Task: estimate the HSE06 result for BaCuMnSe3(1 1 0) surface in Cmcm (11.4 Å film).
Answer: N(E) within ~0.2 eV of EF 0.175 states/eV per atom, degree of spin polarisation around EF 99.41 % and largest single-site spin moment (m_max) 4.463 μB

Task: estimate the r²SCAN result for the point defect V(Pt)[0] in CaPtGa in P-6m2 (36-atom cell, from the pure elements).
Answer: formation energy 2.2 eV

Q: What does N12 give for Cr3Si-type V3Ni?
A: The N(E) within ~0.4 eV of EF is 1.389 states/eV per atom.

Q: What does HSEsol give for a (11-20) thin film of LaCrAs2 (about 8 Å thick (on the ordered crystal's own axes), with Y for the outermost La)?
A: The magnetic moment per atom is 1.0 μB/atom.

Task: estimate the r²SCAN result for Co3Cu2Al8 in Cmmm.
Answer: formation energy -0.3 eV/atom

Q: What does LDA give for a neutral In-on-Se antisite (3-fold site) in YInSe2 in R3m (28-atom cell) (remark: doubtful: the moment doesn't fit the electron count, so bands are partly filled on this k-mesh)?
A: The net μ_spin per cell is 0.508 μB and the largest single-site spin moment (m_max) is 0.101 μB.

Task: estimate the B1WC result for α-AgGaO2.
Answer: theoretical largest gap near EF 1.912 eV and theoretical HOMO-LUMO gap 1.912 eV
Measurements on AgGaO2 (R-3m) find a band gap of 2.38 eV (α, delafossite).

Task: estimate the r²SCAN result for a (110) thin film of VRu (about 8 Å thick).
Answer: theoretical energy band gap 0.0 eV

Task: estimate the HSE06 result for the point defect H(i)[0] in Sc3Au2CuZn3 in P31m (27-atom cell).
Answer: N(E) within ~0.4 eV of EF 0.478 states/eV per atom

Q: What does PET-OMat-S (machine-learned potential) give for the point defect Al(Zn) in Cu9Zn2Ge in P4/mmm (1 in 8)?
A: The substitution energy E_sub is -0.5 eV.

Task: estimate the PBEsol+SOC result for Ba2MnS3 in Pnma (remark: not the ground state).
Answer: theoretical largest gap near EF 1.071 eV and theoretical HOMO-LUMO gap 1.071 eV

Q: What does PBEsol give for the point defect Mo(Cr) in CrFeIr2 in Pmm2 (1 in 8) (remark: doubtful)?
A: The N(E) within ~0.4 eV of EF is 0.892 states/eV per atom, the degree of spin polarisation around EF is -0.15 %, the net μ_spin per cell is 0.159 μB and the largest single-site spin moment (m_max) is 1.436 μB.

Q: What does SOGGA give for a neutral Zn vacancy (site 1 of 2) in CdZn3Te4 in P-4m2 (32-atom cell, from the pure elements) (remark: doubtful: it includes the strain energy of another functional's geometry)?
A: The formation energy is 2.4 eV.

Task: estimate the PBEsol result for Fe5Ni6Ge(0 0 1) surface in Immm (15.7 Å film).
Answer: average nearest-neighbor distance 2.441 Å, z_max − z_min of the slab's atomic positions 14.12 Å and minimum distance between any two atoms 2.424 Å

Task: estimate the PET-OMat-S (machine-learned potential) result for Ti6Nb3Fe2Co in Cmmm.
Answer: bulk elastic modulus 148 GPa

Q: What does vdW-DF3-opt1 give for MgC2(1 0 0) surface in P42/mnm (15.7 Å film)?
A: The E_vac − E_VBM is 6.4 eV.

Task: estimate the PBEsol result for the point defect Zn(Al) (next to 2 P and 2 Sb) in Ga6Al2P7Sb in P1 (1 in 4) (remark: doubtful).
Answer: substitution energy E_sub 0.4 eV

Task: estimate the MVS result for SrLaSi3 in Cmcm.
Answer: N(E) within ~0.2 eV of EF 0.483 states/eV per atom

Task: estimate the EAM (force field) result for FeCoPd4Ni5 in Cm.
Answer: transverse wave speed cT in a polycrystalline solid 2.198 km/s and elastic-constant Debye temperature TD 316.4 K

Q: What does HSE12 give for BaTeSe2(0 0 1) surface in C2/c (14.4 Å film)?
A: The E_vac − E_VBM is 5.6 eV.

Task: estimate the r²SCAN result for the point defect Ir(Co) (site 2 of 4) in Mg3HfCo8 in P3m1 (1 in 24).
Answer: N(E) within ~0.4 eV of EF 0.823 states/eV per atom, degree of spin polarisation around EF -53.99 %, net μ_spin per cell 33.31 μB and largest single-site spin moment (m_max) 1.767 μB

Task: estimate the sX-LDA result for ScTaO4 in Pmn21.
Answer: theoretical energy band gap 5.5 eV

Task: estimate the PET-OMat-S (machine-learned potential) result for NiTe(11-20) surface in R3m (20.7 Å film).
Answer: surface energy γ 0.4 J m-2

Task: estimate the PBEsol result for the point defect Si(Al) (12-fold site) in Au7Al5 in C2/m (1 in 15).
Answer: N(E) within ~0.4 eV of EF 0.263 states/eV per atom

Q: What does r²SCAN give for the (11-20) surface of MgSc2O in R3m (6.4 Å film)?
A: The work function is 3.2 eV.

Q: What does PBEsol give for CSn2Pb in Pmn21?
A: The formation energy is 0.7 eV/atom.

Q: What does MACE-MPA-0 (machine-learned potential) give for HfTiNbN3(11-20) surface in P3m1 (7.7 Å film)?
A: The surface energy γ is 2.2 J m-2.

Task: estimate the r²SCAN result for PdAu8(1 1 0) surface in I4/mmm (12.2 Å film).
Answer: surface energy γ 1.1 J m-2

Task: estimate the r²SCAN-L result for the point defect H(i)[0] in La5GeSe4 in I4/m (30-atom cell).
Answer: N(E) within ~0.4 eV of EF 0.478 states/eV per atom

Q: What does SevenNet-l3i5 (machine-learned potential) give for C15 NbCo2 in Fd-3m?
A: The average volume per atom is 13 Å³/atom.
Experiment gives it a volume of 12.95 Å³/atom (diffraction).

Q: What does HSE06 give for the point defect Hf(Eu) in KEuPdO3 in C2/m (1 in 6)?
A: The substitution energy E_sub is -1.1 eV.

Task: estimate the PBEsol result for NbAuAl2 in P4/mmm.
Answer: N(E) within ~0.4 eV of EF 0.392 states/eV per atom